Calculated properties

At the MACE-MPA-0 (machine-learned potential) level, Zr8Pt2AgAu (space group I4/mmm) (-2.4% biaxial strain in the (100) plane) shows a V/N of 20 A^3/atom.
At the DD-PBE0 level, α-Si3N4 shows a computed VBM–CBM gap of 6.9 eV. Experimentally, it has an optical gap of 5.6 eV (powder, diffuse reflectance edge).
According to PET-OMat-S (machine-learned potential), Zr3TaC2N2 (space group R-3m, rhombohedral) ((0001) plane strained biaxially by -3%) has a lowest ω_opt(Γ) (< 0 if imaginary) of 110.5 1/cm.
According to rVV10, InGe2SbSe5 (space group P3m1, trigonal) has a C44 of 11.66 GPa and a Poisson's ratio (Voigt–Reuss–Hill average) of 0.319.